First-principles data

Cd$_2$ZnS$_3$ (I$\bar{4}$m2, No. 119)
functional: PBE
average volume per atom: 23.9 Å3/atom

Nb$_3$Ir (Pm$\bar{3}$n, No. 223)
functional: r²SCAN
near-Fermi-level density of states (DOS, window half-width ≈ 0.2 eV): 0.569 states/eV per atom

NaN$_3$ (R$\bar{3}$m, No. 166), R$\bar{3}$m starting geometry
functional: PET-OMat-S (machine-learned potential)
G$_H$: 7.99 GPa
isotropic Young's modulus in the Voigt–Reuss–Hill (VRH) scheme: 21.61 GPa
second-order elastic constant C$_{11}$: 33.67 GPa
second-order elastic constant C$_{12}$: 8.15 GPa
second-order elastic constant C$_{13}$: 19.22 GPa
second-order elastic constant C$_{33}$: 90.73 GPa

Cu3Au-type Ni$_3$Sn
functional: PBEsol
compression modulus: 189 GPa

tetragonal YC2 (I4/mmm), -3% uniaxial strain along [001]
functional: PBEsol
near-Fermi-level density of states (DOS, window half-width ≈ 0.2 eV): 0.236 states/eV per atom
mean carrier speed at the Fermi energy: 9.963 10⁵ m/s
Drude ħω_p (rms average over x, y and z): 7.216 eV
in-plane Drude plasma frequency: 6.608 eV
c-axis Drude plasma frequency: 8.300 eV
orientation-averaged ρλ product: 10.08 10⁻¹⁶ Ω m²

VMoN2 (Imm2)
functional: r²SCAN
lowest q = 0 optical phonon frequency ν$_{opt}$ (minus sign if imaginary): 262.2 cm⁻¹

KLuS$_2$ (R$\bar{3}$m, No. 166)
functional: PBE
average volume per atom: 25.1 Å3/atom
measured: volume = 24.61 Å³/atom (301 K, diffraction)

AgGaTe2 (I-42d)
functional: vdW-DF-C09
remark: doubtful: the gap is so narrow that the bands may be inverted
average electron effective mass: 0.03 m₀